Calculated properties

- Li₂O (space group Pnma), under biaxial strain of -1.2% in the (001) plane: r²SCAN+D3(BJ)-ATM computed lowest direct bandgap 6.931 eV
- ordered Ba₀.₂₅Sr₀.₇₅HfO₃ (space group P4/mmm), lattice parameters set to BaSr₃Ti₄O₁₂ values: HSE12s computed lowest direct bandgap 5.858 eV
- N₂SiSr (space group Cmce), lattice parameters set to BaSiN₂ values: LAK computed lowest direct bandgap 3.030 eV [measured: unstrained N2SiSr (P21/c): band gap 4.2 eV (powder, diffuse reflectance)]
- CaCdS₄Zn₂ (space group Amm2): HSE06 computed lowest direct bandgap 2.791 eV
- AlSb, under biaxial strain of -1.5% in the (110) plane: DD-PBE0 computed lowest direct bandgap 2.080 eV [measured: unstrained AlSb (zincblende, F-43m): smallest direct gap 2.32 eV (77 K, optical)]
- Ge₂PbTe₃ (space group Cm): HSE06 computed lowest direct bandgap 1.239 eV
- In₂Se₄Zn (space group P4̄2m): HISS computed lowest direct bandgap 2.268 eV, hole effective mass (harmonic mean over directions) 0.367 m_e, Voigt–Reuss–Hill shear modulus 23.07 GPa, Hill Young's modulus EH 58.38 GPa, elastic tensor component C11 60.90 GPa, elastic tensor component C12 33.48 GPa [measured: In2Se4Zn (alloy, I-42m): smallest direct gap 1.82 eV]
- stannite Cu2CdSiTe4 (space group I-42m), +1.5% biaxial strain in the (001) plane: HSE06 computed lowest direct bandgap 1.159 eV, elastic strain energy 2.472 meV atom⁻¹, average of the two in-plane principal stresses (tension taken as positive) 0.917 GPa
- Al₅As₅GaP (space group P3m1), under biaxial strain of -2.4% in the (0001) plane: HSE06 computed lowest direct bandgap 2.437 eV
- NbMnFeSn (space group F-43m): HISS computed lowest direct bandgap 2.403 eV, hole effective mass (harmonic mean over directions) 0.495 m_e, Voigt–Reuss–Hill shear modulus 158.3 GPa, Hill Young's modulus EH 387.6 GPa, elastic tensor component C11 431.5 GPa, elastic tensor component C12 135.8 GPa
- ordered In₀.₅Ga₀.₂₅Al₀.₂₅As (space group Amm2): LDA (remark: doubtful: the gap is so narrow that the bands may be crossed or inverted) computed lowest direct bandgap 0.126 eV
- tetragonal BaO₂, [110] axis strained uniaxially by +1.5%: SCAN0 computed lowest direct bandgap 4.771 eV